First-principles data

We ran r2SCAN on Al2NP (P3m1) (under biaxial strain of +2% in the (0001) plane, other dimensions fixed) (remark: without LO-TO splitting) and found that its top optical phonon is 651 cm-1.

When Ba2HgZnO4 (P4/mmm) is calculated with PBE+D3 (remark: without LO-TO splitting), the top optical phonon is 587 cm-1.

We ran r2SCAN on aluminium nitride (under uniaxial strain of +1.6% in the [0001] direction, other dimensions fixed) (remark: without LO-TO splitting) and found that its top optical phonon is 729 cm-1. Experimentally, AlN (F-43m) has a highest zone-centre phonon of 646 cm⁻¹ (film, infrared spectroscopic ellipsometry).

When IrWO5 (Amm2) is calculated with CHGNet 0.3.0 (machine-learned potential) (remark: without LO-TO splitting), the top optical phonon is 826 cm-1.

When a sheet of InScSTe2 (+1% biaxial strain in its plane) is calculated with LDA (remark: without LO-TO splitting), the top optical phonon is 272 cm-1.

We ran PBE on ordered Hf0.75Zr0.25O2 (P-43m) (remark: without LO-TO splitting) and found that its top optical phonon is 710 cm-1.

When Gd2O2Se (P-3m1) (+1.5% uniaxial strain along [0001], other dimensions held) is calculated with PBEsol (remark: without LO-TO splitting), the top optical phonon is 421 cm-1.

We ran LDA on nickel monoxide (P4/nmm) (remark: without LO-TO splitting) and found that its top optical phonon is 648 cm-1. As measured, NiO (R-3m) has a highest zone-centre phonon of 398.6 cm⁻¹ (295 K, infrared reflectivity).

When AgPdGa6 (P4/mmm) is calculated with MACE-MPA-0 (machine-learned potential) (remark: without LO-TO splitting), the top optical phonon is 235 cm-1.

We ran optB88-vdW on 2H-elemental silicon (remark: without LO-TO splitting) and found that its top optical phonon is 502 cm-1. When it is measured, the highest zone-centre phonon is 516 cm⁻¹ (4-layer polytype, powder, Raman at room temperature).

We ran PBE on KAgO (F-43m) (remark: without LO-TO splitting) and found that its top optical phonon is 226 cm-1.

We ran PET-OMat-S (machine-learned potential) on ZrPdSi2 (Pmn21) (remark: without LO-TO splitting) and found that its top optical phonon is 349 cm-1.

We ran PBEsol on Ba3P (P63/mcm) (P = 4 GPa) (remark: without LO-TO splitting) and found that its top optical phonon is 270 cm-1.

We ran PW91 on an isolated sheet of germanium monoselenide (remark: without LO-TO splitting) and found that its top optical phonon is 229 cm-1.

When an isolated sheet of tantalum(IV) sulfide (biaxially strained in plane by +4%) is calculated with CHGNet 0.3.0 (machine-learned potential) (remark: without LO-TO splitting), the top optical phonon is 341 cm-1.

When SbNbO4 (Cmmm) is calculated with PET-OMat-S (machine-learned potential) (remark: without LO-TO splitting), the top optical phonon is 627 cm-1.

We ran PBEsol on ScAl2N3 (P3m1) (remark: without LO-TO splitting) and found that its top optical phonon is 765 cm-1.

We ran PET-OMAD-S (machine-learned potential) on Hf2CSi (R-3m) (remark: without LO-TO splitting) and found that its top optical phonon is 589 cm-1.

We ran r2SCAN on WC-type niobium mononitride (P-6m2) ((0001) in-plane biaxial strain of -0.5%) (remark: without LO-TO splitting) and found that its top optical phonon is 540 cm-1.

We ran PET-OMat-S (machine-learned potential) on CrFeIr4Ge2 (R-3m) (remark: without LO-TO splitting) and found that its top optical phonon is 288 cm-1.

When Rb2PdC2 (P-3m1) is calculated with PBEsol (remark: without LO-TO splitting), the top optical phonon is 1841 cm-1. Experimentally, it has a highest zone-centre phonon of 1842 cm⁻¹ (powder, Raman).

When ThFe4Al8 (I4/mmm) is calculated with MACE-MPA-0 (machine-learned potential) (remark: without LO-TO splitting), the top optical phonon is 333 cm-1.

When MgLaScO4 (I4mm) is calculated with SevenNet-l3i5 (machine-learned potential) (remark: without LO-TO splitting), the top optical phonon is 791 cm-1.

We ran PET-OMat-S (machine-learned potential) on Ag6SiWO8 (R3) (remark: without LO-TO splitting) and found that its top optical phonon is 854 cm-1.